rVV10 run on C18H10Cl2O2S2 [P-1, triclinic], -3.6% strain applied along the [100] axis finished: volume = 10.8 Å^3/atom [measured: unstrained C18H10Cl2O2S2 (P-1): volume 11.20 Å³/atom (130 K, diffraction)]
EAM (force field) run on Ta3Co5 [Cmmm, orthorhombic], -3.6% strain applied along the [010] axis (remark: doubtful: it relaxed to a cell whose proportions differ from the given one's by over 8%) finished: volume = 13.0 Å^3/atom
SCAN+rVV10 run on GaSCl [Amm2, orthorhombic], (001) biaxial strain, ε = +1.5% finished: volume = 26.0 Å^3/atom
GGA-PBEsol run on Fe5BiSe4 [Immm] (remark: not the ground state; doubtful: it relaxed to a cell whose proportions differ from the given one's by over 8%) finished: volume = 16.5 Å^3/atom